Calculations on rhombohedral In4AsSb3 in R3m with PBEsol yield a volume per atom of 33 Å^3/atom.
With SevenNet-l3i5 (machine-learned potential), we obtain for rhombohedral Zn2AuPtGe2 in R-3m a volume per atom of 19 Å^3/atom.
Calculations on trigonal In3NAs2 in P3m1 with r²SCAN yield a volume per atom of 24 Å^3/atom.
With EAM (force field), we obtain for fluorite-type PtAl2 in Fm-3m a volume per atom of 17 Å^3/atom. Measurements on it find a volume of 17.20 Å³/atom (diffraction).
Calculations on hexagonal Al9Pt2Ca in P6/mmm ((0001)-plane biaxial strain: +2%) with RPBE yield a volume per atom of 20 Å^3/atom.
Calculations on orthorhombic TaPb2ScO6 in Pmm2 ((001)-plane biaxial strain: -1%) with CHGNet 0.3.0 (machine-learned potential) yield a volume per atom of 14 Å^3/atom.
With MACE-MPA-0 (machine-learned potential), we obtain for orthorhombic WSnO5 in Amm2 a volume per atom of 14 Å^3/atom.
With optB88-vdW, we obtain for niobium a volume per atom of 18 Å^3/atom. In experiments on it, the volume is 18.56 Å³/atom (diffraction).
Calculations on orthorhombic strontium zirconate in Imma with r²SCAN yield a volume per atom of 16 Å^3/atom. Experiment gives SrZrO3 (Pnma) a volume of 13.79 Å³/atom (diffraction).
With PBE, we obtain for purple plague (AuAl2) in Fm-3m (-1.5% uniaxial strain along [001]) a volume per atom of 19 Å^3/atom. As measured, unstrained AuAl2 (Fm-3m) has a volume of 18.00 Å³/atom (diffraction).
With PBE, we obtain for orthorhombic HfTaTi2Si4 in Pmmm a volume per atom of 16 Å^3/atom.
Calculations on monoclinic NiCo2FeB4 in Pm (under uniaxial strain of -1% in the [010] direction) with PET-OMat-S (machine-learned potential) yield a volume per atom of 8 Å^3/atom.
Calculations on arsenopyrite iron arsenic sulfide ((100)-plane biaxial strain: -1%) with PET-OMat-S (machine-learned potential) yield a volume per atom of 14 Å^3/atom. In experiments on unstrained FeAsS (P21/c), the volume is 14.62 Å³/atom (diffraction).
Calculations on shandite-type Sn2Ni3S2 in R-3m with PBEsol yield a volume per atom of 16 Å^3/atom. When it is measured, the volume is 16.25 Å³/atom (diffraction).
Calculations on zinc-blende ZnS with PET-MAD-S 1.6+D3(BJ) (machine-learned potential) yield a volume per atom of 19 Å^3/atom. In experiments on it, the volume is 20.51 Å³/atom (diffraction).
With PBE, we obtain for hexagonal Ni9Mn3Tb2As7 in P-6 a volume per atom of 14 Å^3/atom.